{"formula": "ZrHfCrSe", "sg": "Amm2", "case": "periodic 1/1 multilayer", "xc": "DFT-r2SCAN", "remark": "doubtful: a missing or small moment may come from starting with too little spin, or none", "ρ_calc [g/cm^3]": 9.394, "nearest-neighbor distance averaged over all atoms [angstrom]": 2.601, "a-axis length [angstrom]": 8.303, "cell parameter along the b axis [angstrom]": 3.482, "lattice constant c [angstrom]": 9.798, "mean nearest-neighbour (NN) distance of hafnium for a coordination number of 10 [angstrom]": 2.911}
{"formula": "Mn3Fe3Ge2", "sg": "Pmmm", "case": "1 + 1 superlattice", "xc": "DFT-PBEsol", "remark": "doubtful", "magnetic moment per atom [μB per atom]": 0.6}
{"formula": "Co2HfSiGe", "sg": "I4mm", "case": "periodic 1/1 multilayer", "xc": "DFT-r2SCAN", "electronic density of states near the Fermi level (within about 0.4 eV) [states/eV per atom]": 0.529}
{"formula": "PdAu2Se", "sg": "Cmcm", "xc": "DFT-HSE06", "remark": "doubtful: it includes the strain energy of another functional's geometry", "formation energy [eV per atom]": 0.0}
{"formula": "V4AlInC2", "sg": "P-3m1", "case": "2 + 2 superlattice", "xc": "DFT-PBEsol", "formation energy [eV per atom]": -0.5}
{"formula": "NbMoAs2", "sg": "Imm2", "case": "periodic 1/1 multilayer", "xc": "DFT-r2SCAN", "K0 [GPa]": 184}
{"formula": "ordered AlSb0.5As0.5", "sg": "P-421m", "case": "periodic 2/2 multilayer", "xc": "EV93", "theoretical electronic band gap [eV]": 1.3}
{"formula": "SrMgNiPdSi2", "sg": "P2/c", "case": "2 + 2 superlattice", "xc": "DFT-PBEsol", "formation energy [eV per atom]": -0.6}
{"formula": "TaRuCoPt", "sg": "Pmmm", "xc": "DFT-r2SCAN", "formation energy [eV per atom]": -0.4}
{"formula": "CoIn2", "sg": "P4/mmm", "xc": "DFT-PBEsol", "average volume per atom [Å³ per atom]": 19, "measured": "CoIn2 (Fddd): volume 18.46 Å³/atom (diffraction)"}
{"formula": "Tl2K2SeS", "sg": "Pmc21", "case": "periodic 1/1 multilayer", "xc": "rSCAN", "remark": "doubtful: it includes the strain energy of another functional's geometry", "formation energy [eV per atom]": -0.9}
{"formula": "inverse Heusler Fe2CoGa", "xc": "DFT-PBEsol", "optical constant n at 193 nm": 1.843, "k at 193 nm": 1.675}
{"formula": "Pt2Ge2TeSe", "sg": "P21", "case": "periodic 4/4 multilayer", "xc": "DFT-HSE06", "theoretical electronic band gap [eV]": 0.8}
{"formula": "Sc3C", "sg": "R-3m", "xc": "DFT-PBEsol", "theoretical electronic band gap [eV]": 0.0}
{"formula": "metacinnabar (HgS)", "xc": "DFT-r2SCAN", "K0 [GPa]": 58, "measured": "HgS (α (cinnabar), P3121): bulk modulus 19.4 GPa (298 K)"}
{"formula": "Sr2MgZnP2F2", "sg": "P21/m", "case": "periodic 2/2 multilayer", "xc": "DFT-PBEsol", "formation energy [eV per atom]": -2.0}
{"formula": "Lu4Sb2BiAs", "sg": "R-3m", "case": "periodic 1/1 multilayer", "xc": "DFT-PBEsol", "formation energy [eV per atom]": -1.1}
{"formula": "TaNbCSe2", "case": "freestanding sheet, two monolayers in the same orientation, selenium above selenium", "xc": "rev-vdW-DF2", "remark": "doubtful", "work function φ [eV]": 5.2}
{"formula": "rutile VO2", "xc": "AM05", "remark": "doubtful: it includes the strain energy of another functional's geometry", "formation energy [eV per atom]": -2.4, "measured": "formation enthalpy -713 kJ/mol (tetragonal)"}
{"formula": "Ag2CuNi", "sg": "Cmm2", "case": "periodic 2/2 multilayer", "xc": "DFT-r2SCAN", "electronic density of states near the Fermi level (within about 0.4 eV) [states/eV per atom]": 0.601}
{"formula": "KDyO2", "sg": "R-3m", "xc": "MS-B86bl", "remark": "doubtful", "electronic density of states near the Fermi level (within about 0.4 eV) [states/eV per atom]": 0.690}
{"formula": "O1-NiO2", "xc": "DFT-HSE06", "theoretical electronic band gap [eV]": 2.4}
{"formula": "MgAl2Se4", "sg": "P-42m", "xc": "DFT-PBEsol", "average volume per atom [Å³ per atom]": 25}
{"formula": "ordered Sn0.5Ge0.5Te", "case": "freestanding sheet", "xc": "DFT-HSE06", "theoretical smallest valence-to-conduction band gap at the same k-point [eV]": 1.429}
{"formula": "CaC2-type BaO2", "xc": "DFT-HSE06", "remark": "doubtful: two programs disagree under PBEsol", "average volume per atom [Å³ per atom]": 17, "measured": "volume 16.33 Å³/atom (diffraction)"}
{"formula": "CdTi2C", "sg": "R-3m", "xc": "r²SCAN-L", "theoretical electronic band gap [eV]": 0.0}
{"formula": "LaNi", "sg": "P63/mmc", "xc": "DFT-HSE06", "remark": "doubtful: it includes the strain energy of another functional's geometry", "formation energy [eV per atom]": -0.3, "measured": "LaNi (Cmcm): formation enthalpy -49.6 kJ/mol (298 K, high temperature calorimetry)"}
{"formula": "Ti3GeN", "sg": "Cmcm", "xc": "DFT-r2SCAN", "average volume per atom [Å³ per atom]": 13}
{"formula": "HfVS4", "sg": "P-3m1", "xc": "rVV10", "formation energy [eV per atom]": -1.3}
{"formula": "ordered GaAs0.5P0.5", "sg": "Pmc21", "case": "periodic 1/1 multilayer", "xc": "r²SCAN-L", "harmonic average of the effective mass of holes over crystal directions [m_0]": 0.209}
{"formula": "Fe2Pt3Ni", "sg": "P4/mmm", "xc": "DFT-PBEsol", "theoretical electronic band gap [eV]": 0.0}
{"formula": "AmOBr", "sg": "P4/nmm", "xc": "DFT-PBEsol", "remark": "doubtful", "electronic density of states near the Fermi level (within about 0.4 eV) [states/eV per atom]": 1.458, "DOS spin polarization near EF [%]": 100}